Task: estimate the DFT (PBE) result for CdPb4Se3Te2 in Cm, monoclinic.
Answer: ⟨d⟩ from the Cd site to its 6 NNs 2.956 Å

Q: What does DFT (PBE) give for MoWS6 in P4/mmm, tetragonal?
A: The mass density is 3.817 g/cm³, the average nearest-neighbor distance is 2.337 Å, the a-axis length is 6.624 Å, the cell parameter along the c axis is 4.681 Å and the ⟨d⟩ from the S site to its 2 NNs is 2.342 Å.

Task: estimate the DFT (PBE) result for Zn4SbB3O10 in Cm, monoclinic (uniaxial strain ε = +2% along [100]).
Answer: total energy per atom referenced to zero strain 1.852 meV atom⁻¹ and uniaxial tensile stress (negative in compression) 2.646 GPa

In experiments on ZrSiO4 (I41/amd), the volume is 10.86 Å³/atom (diffraction).
Task: estimate the DFT (PBE) result for zirconium silicate in Pmmm, orthorhombic.
Answer: V/N 10.8 A^3/atom

Q: What does DFT (r2SCAN) give for In4GaP5 in Imm2 (-3.6% uniaxial strain along [001])?
A: The a-axis length is 4.159 Å, the b is 20.83 Å, the cell parameter along the c axis is 5.606 Å, the mass density is 4.676 g/cm³, the average nearest-neighbor distance is 2.471 Å and the shortest P nearest-neighbour distance is 2.361 Å.

Q: What does DFT (PBEsol) give for rock-salt NbC in Fm-3m (+2.4% biaxial strain in the (001) plane, other dimensions held)?
A: The minimum optical phonon frequency ω_min at the Γ point (imaginary modes negative) is 465.2 cm-1.

Q: What does DFT (PBE) give for BAlP2 in P3m1, trigonal?
A: The V/N is 16.1 A^3/atom.

Task: estimate the rev-vdW-DF2 result for hexagonal GST in P-3m1, trigonal (uniaxial strain ε = +0.5% along [1-100]).
Answer: V/N 30.2 A^3/atom

Q: What does DFT (PBEsol) give for PtNa2 in P6_3/mmc, hexagonal (remark: doubtful)?
A: The mass density is 6.452 g/cm³.

Task: estimate the DFT (PBE) result for Fe2CuBa2P4 in Ibam, orthorhombic.
Answer: V/N 21.3 A^3/atom

Experiment gives unstrained LiRh (P-6m2) a band gap of 0 eV (a metal, no gap).
Task: estimate the DFT (r2SCAN) result for LiRh in P-6m2 (-3% biaxial strain in the (0001) plane).
Answer: computed band-gap energy 0.00 eV

Task: estimate the WC result for PbLi3 in Fm-3m, cubic.
Answer: mean density of states in a window of roughly ±0.2 eV centred on EF 0.318 states/eV per atom and average vF 8.353 10⁵ m/s

Q: What does DFT (PBEsol) give for Li7VAs4 in C2/c (+3.6% shear strain between [100] and [010]) (remark: doubtful)?
A: The harmonic mean of the directional hole effective masses is 1.081 mₑ.

Q: What does HSE06@PBE give for SnBaCs2I6 in P4/m, tetragonal (-1% isotropic strain within the (001) plane)?
A: The computed lowest direct bandgap is 2.147 eV.

Q: What does PBEsol+SOC give for CsMgBi in P4/nmm (remark: without LO-TO splitting)?
A: The top zone-centre optical mode is 229 cm-1.

Task: estimate the DFT (PBE) result for Pt3Co3Fe2 in Fmmm, orthorhombic (with the lattice vectors of Fe2Co3Ni3).
Answer: computed band-gap energy 0.00 eV